First-principles data

TiHf2O6 [P-31m] by SevenNet-0 (machine-learned potential) => V/N 11.7 Å³/atom
Mg4Bi2AsPO12 [Amm2], at 1.5 GPa by SOGGA => V/N 12.4 Å³/atom
TiTaMo3 [Fmm2] by MACE-MPA-0 (machine-learned potential) => V/N 16.3 Å³/atom
Ir4Pt2NiRhAl4 [I4mm] by HSE => V/N 13.5 Å³/atom
KYS2 [P6_3/mmc] by GGA-PBEsol => V/N 25.1 Å³/atom [experiment: KYS2 (R-3m): volume = 25.54 Å³/atom (293 K, diffraction)]
Mg3Cu3S4Te2 [P3m1] by MS-PBEl => V/N 22.9 Å³/atom
ZrRuNiMg [F-43m] by BEEF-vdW => V/N 16.0 Å³/atom
RuO4 [C2/c], at 1.5 GPa by HSE06+D3 => V/N 14.7 Å³/atom